Simulation summary

Crystal & Space group & System & Theory & Result & expt. \\
\hline
YIF$_{8}$ & P-1 & - & r2SCAN+rVV10 & computed least direct gap 4.92 eV & - \\
V(AsO$_{3}$)(O$_{2}$) & Cc & (010) facet & r²SCAN & ionization potential 6.99 eV & - \\
ordered Sc$_{0.6}$In$_{0.4}$N & P4/nmm & - & r²SCAN & density 6.07 g/cm³; energy above competing phases 78 meV/atom; cohesive energy 5.35 eV/atom & - \\
MnGeS3 & P21 & - & r2SCAN+rVV10 & largest atomic moment 4.08 μB; magnetisation 0.00 T; lead of parallel spins over the best other order -108 meV per magnetic atom & - \\
MgZn$_{2}$BeTe$_{4}$ & I-4 & - & HSE06 & computed band gap 2.78 eV & - \\
LaCu3AlTc3O12 & R-3 & - & HSE06 & computed least direct gap 2.60 eV; density 6.73 g/cm³; energy above competing phases 3 meV/atom & - \\
Cs$_{2}$Sn$_{2}$Se$_{3}$ & P2$_{1}$3 & - & rev-vdW-DF2 & volume 36.6 Å³ per atom & - \\
Sc$_{2}$Ni$_{4}$Cu$_{2}$Ga$_{5}$ & Pm-3 & - & r²SCAN & net moment 0.00 μB per atom & - \\
FeGa & Pm-3m & - & PBEsol & volume 11.6 Å³ per atom & FeGa (R-3m): volume = 13.33 Å³/atom (diffraction) \\
HgBH$_{3}$Te & I-4 & - & HSE06 with spin-orbit coupling & computed band gap 2.79 eV & - \\
TiBN$_{2}$ & P2$_{1}$ & - & r²SCAN & volume 8.8 Å³ per atom & - \\
Ti$_{2}$W$_{5}$Fe$_{6}$ & R-3m & - & LDA & energy of formation -0.14 eV per atom & - \\
Nb7WMn4Ge2 & Pmm2 & - & r²SCAN & volume 15.8 Å³ per atom & - \\
Sc$_{2}$V$_{2}$O$_{7}$ & Fd-3m & - & HSE06 & computed least direct gap 2.68 eV & - \\
Y$_{3}$Sn & P6$_{3}$/mmc & - & r²SCAN & energy of formation -0.47 eV per atom & - \\
BaAg$_{3}$P & I4/mmm & - & r²SCAN & density 7.29 g/cm³; energy above competing phases 172 meV/atom; cohesive energy 3.17 eV/atom; states at Fermi level 0.46 per eV per atom & - \\